Computed values

Calculations on a neutral Te-on-Ti antisite in a sheet of TiSTe (under +3% of biaxial strain in its plane, 36-atom cell) with DFT (PBEsol) (remark: doubtful) yield an electron affinity (EA) of 4.94 eV. With HSE06@PBE, we obtain for β-NaFeO2-type ZnGeN2 a computed band gap Eg of 3.26 eV. Experimentally, ZnGeN2 (Pna21) has a band gap of 3.3 eV (orthorhombic, direct). Calculations on the (100) surface plane of Ir1 Si2 Ta1 (Pmn21) (10.3 Å thick film) with revPBE yield a work function of 4.26 eV. Calculations on Hf_{Ti} in rock-salt TiC (Fm-3m) (1/16 substitution) with DFT (PBE) yield a substitution energy E_sub of 0.24 eV. Calculations on the (11-20) surface of InGa2Al2Sb5 (R3m) (8.8 Å film) with DFT (PBEsol) yield an IP of 4.69 eV. Calculations on Na3 P1 Se4 (P-421c) with DFT (PBEsol) yield a formation energy from the elements of -0.74 eV per atom. With DFT (PBEsol), we obtain for the (11-20) surface plane of Ba1 Hf1 S3 (P3m1) (8.9 Å thick film) a surface formation energy of 0.16 J m⁻². Calculations on a 2D slab of Cl1 Cr1 P1 (P3m1) (2-layer-thick film) with DFT-LDA yield a cleavage energy of 0.46 J m⁻². Calculations on C_{N} in Ge3 N4 (I-43d) (1/16 substitution) with DFT (PBE) yield a substitution energy E_sub of 2.09 eV. Calculations on In_{Ge} in a sheet of Ga1 Ge1 Sb1 Te4 (1/4 substitution) with DFT (PBEsol) yield a substitution energy E_sub of -0.52 eV. With DFT (PBE), we obtain for Se_{Cl} in rock-salt CsCl (Fm-3m) (1/16 substitution) a cell spin magnetic moment of 1 μ_B. Calculations on Bi1 Te2 Tl1 (R-3m) with DFT (PBEsol) yield a formation energy from the elements of -0.27 eV per atom. With PET-OMat-S+D3(BJ) (machine-learned potential), we obtain for In5PAs4 (Cm) a bulk modulus B of 56 GPa. Calculations on Te_{I} in hexagonal LiI (1/18 substitution) with B3LYP yield a computed widest band gap in the vicinity of the Fermi level of 3.271 eV, a computed E_gap (HOMO-LUMO) of 1.820 eV, a cell spin magnetic moment of 1 μ_B and a maximum local spin moment of 0.445 μ_B. Measurements on LiI (P63mc) find an optical gap of 6.12 eV (film, exciton spectrum). Calculations on Br_{S} in Mo1 S1 Te1 (P-3m1) (1/8 substitution) with PBE+D3(BJ) yield a length of lattice vector a of 3.321 angstrom, a lattice parameter c of 12.99 angstrom, an average of the 3 shortest interatomic distances from the doping site of 2.607 angstrom and an atomic volume change ΔΩ/Ω0 of 0.963 %. Calculations on N substituting for C (next to 6 Nb) in TiNbAlC (P-3m1) (25% N) with r2SCAN meta-GGA yield a density of states within about 0.4 eV of the Fermi energy of 0.342 states/eV per atom. Calculations on neutral Cd_{Te} in Cd1 Se1 Te1 Zn1 (P3m1) (36 atoms/cell) with HSE06 hybrid DFT (remark: doubtful) yield a cell spin magnetic moment of 0.000 μ_B. Calculations on a 2D slab of Hf3 S4 Se4 Zr1 (P3m1) (2-layer-thick film) with DFT-LDA (remark: doubtful) yield an IP of 5.86 eV. Calculations on the (11-20) surface plane of ordered Ta0.5Nb0.5N (P-6m2) (5.9 Å thick film) with DFT (PBEsol) yield a density of states within about 0.2 eV of the Fermi energy of 0.615 states/eV per atom. Calculations on the (110) surface plane of Mg1 Ni1 (Pm-3m) (12.8 Å thick film) with DFT-LDA yield a surface formation energy of 1.30 J m⁻². Calculations on the (010) surface plane of Ge2 Ni1 Pd1 (Pmc21) (5.9 Å thick film) with DFT-LDA yield a work function of 4.56 eV. Calculations on wolframite NiWO4 with revPBE yield a magnetization M of 0.33 Bohr magnetons per atom. With PBE+D3(BJ), we obtain for a sheet of Janus SnSSe (P3m1) (1 layer) (remark: doubtful) an IP of 6.29 eV. Calculations on the (11-20) surface of wurtzite ZnS (P63mc) (7.7 Å film) with HSE06@PBE yield an electron affinity (EA) of 3.29 eV. Experiment gives ZnS (cubic, F-43m) an electron affinity of 3.9 eV (298 K). Calculations on a 2D slab of Ag2 Cl6 Re1 (R-3) (layer count 1) with rev-vdW-DF2 yield a cleavage energy of 0.25 J m⁻². With LAK, we obtain for K8SnPbI12 (P2/m) (remark: doubtful: it includes the strain energy of another functional's geometry) an excess enthalpy over a mechanical mixture of Pbam K4PbI6 and Pbam K4SnI6 of 0.135 meV per atom. With DFT (PBEsol), we obtain for the (11-20) surface plane of ordered In0.5Ga0.5N (R3m) (8.4 Å thick film) a mean distance to the closest neighbouring atom of 1.957 angstrom, a distance between the top and bottom atomic planes of the slab of 7.099 angstrom and a shortest nearest-neighbor distance of 1.858 angstrom. Calculations on the (11-20) surface plane of C2 Ta1 Ti1 (R-3m) (4.6 Å thick film) with DFT (PBEsol) yield a computed band gap Eg of 0.00 eV. With DFT (PBEsol), we obtain for Cu2 Ga1 In1 O4 (P-3m1) an average electron effective mass of 0.48 m_e. Calculations on Cd1 Pb1 S1 Se1 (R3m) with HSE06@PBE yield a computed band gap Eg of 1.03 eV. Calculations on the (111) surface plane of Cu1 Ru3 (Pm-3m) (4.3 Å thick film) with PET-OMat-S (machine-learned potential) yield a surface formation energy of 1.76 J m⁻². With DFT (PBEsol), we obtain for the (0001) surface plane of tistarite (Ti2O3) (9.3 Å thick film) a work function of 3.19 eV. When Ti2O3 (R-3c) is measured, the work function is 3.9 eV (single crystal, (10-12) face, UHV cleaved).